Simulation summary

RPBE predicts that fcc Ir (Fm-3m) has a net magnetic moment of 0.00 μB/atom.
r2SCAN+rVV10 predicts that orthorhombic europic fluoride has a theoretical least direct gap of 0.80 eV.
HSEsol gives B2 NiAl (Pm-3m) a volume of 11.5 Å³/atom. In experiments on it, the volume is 11.96 Å³/atom (diffraction).
r2SCAN0 predicts that disilver dimolybdate (#2) has a volume of 13.3 Å³/atom. In the lab, Ag2Mo2O7 (P-1) shows a volume of 13.36 Å³/atom (diffraction).
r²SCAN predicts that chalcopyrite ZnGeP2 (I-42d) has a lattice constant a of 5.447 Å and a lattice constant c of 10.730 Å. Measurements on it find a = 5.465, c = 10.771 Å (chalcopyrite).
revTPSS gives hexagonal erbium disilicide a lattice constant a of 4.054 Å and a lattice constant c of 3.811 Å. In the lab, it shows a = 3.78 Å (hexagonal).
RPBE gives kyawthuite (bismuth antimonate) (remark: the highest polar mode's) a TO phonon at Γ of 626 cm⁻¹.
r²SCAN gives the barium samarium zinc oxide BaSm$_2$ZnO$_5$ (#62) (based on the r²SCAN-rVV10 crystal structure) an electronic permittivity of 4.32.